DFT results

Q: What does rVV10 give for HNbPo₂ (space group R3m, rhombohedral)?
A: The K0 is 44 GPa.

Q: What does EAM (force field) give for Zr6Co4AgAu (space group I4/mmm)?
A: The K0 is 130 GPa.

Q: What does MACE-MPA-0 (machine-learned potential) give for ordered Ta₀.₇₅Nb₀.₂₅Rh₃ (space group Im3̄m, cubic)?
A: The K0 is 280 GPa.

Task: estimate the rVV10 result for Bi₂Cl₂STe (space group P3m1, trigonal).
Answer: K0 27 GPa

Q: What does r2SCAN give for Zn3Ga5 (space group R-3m)?
A: The K0 is 66 GPa.

Task: estimate the PET-OMat-S+D3(BJ) (machine-learned potential) result for Hf2ZrS3Se3 (space group R3).
Answer: K0 41 GPa

Q: What does r2SCAN give for GaAl2NP2 (space group Imm2)?
A: The K0 is 109 GPa.

Q: What does MACE-MPA-0 (machine-learned potential) give for Mg3Pd2In (space group P4/mmm)?
A: The K0 is 59 GPa.

Task: estimate the PBEsol result for Co₃Mn₄Ni (space group P4/mmm, tetragonal).
Answer: K0 204 GPa

Task: estimate the PET-OMat-S (machine-learned potential) result for ordered Sc₂Te₀.₂₅Se₀.₇₅ (space group Amm2, orthorhombic).
Answer: K0 74 GPa

Q: What does PET-OMat-S (machine-learned potential) give for In4FeRu3Ga4 (space group Imm2)?
A: The K0 is 83 GPa.

Task: estimate the PBEsol result for Ca2MgSbBi (space group Cmc21).
Answer: K0 36 GPa

Task: estimate the PBEsol result for Ba3Zr2PbO9 (space group P-3m1).
Answer: K0 149 GPa

Task: estimate the PET-OMAD-S (machine-learned potential) result for ordered Sc₁.₅In₀.₅N (space group P6₃/mmc, hexagonal).
Answer: K0 121 GPa

Task: estimate the EAM (force field) result for AgFe₅NiPt₃ (space group Pmm2, orthorhombic).
Answer: K0 169 GPa

Q: What does PBEsol give for ZnSnSb2 (space group I-42d)?
A: The K0 is 47 GPa.
In the lab, ZnSnSb2 (I-42d) shows a bulk modulus of 52.6 GPa (polycrystal, from pulse-echo speeds of sound extrapolated to zero porosity).

Q: What does PBEsol give for Mg₅Zr₄ (space group I4/mmm, tetragonal)?
A: The K0 is 59 GPa.

Q: What does PET-MAD-S 1.6 (machine-learned potential) give for Au₄Li₂Pd (space group Immm, orthorhombic)?
A: The K0 is 98 GPa.

Task: estimate the BEEF-vdW result for ordered Cd₀.₇₅Zn₀.₂₅S₀.₂₅Te₀.₅Se₀.₂₅ (space group Pm, monoclinic).
Answer: K0 38 GPa

Task: estimate the r2SCAN result for Sn2PbP2Se6 (space group P-3).
Answer: K0 37 GPa

Task: estimate the PET-OMat-S (machine-learned potential) result for Co₂Sb₃ (space group R3̄c, rhombohedral).
Answer: K0 96 GPa

Task: estimate the EAM (force field) result for AlCu₃Ni (space group R3m, rhombohedral).
Answer: K0 85 GPa

Q: What does N12 give for ordered Mg₀.₅Hg₀.₅Te (space group I4̄2d, tetragonal)?
A: The K0 is 36 GPa.

Task: estimate the PBEsol result for MgHfN2 (space group R-3m).
Answer: K0 197 GPa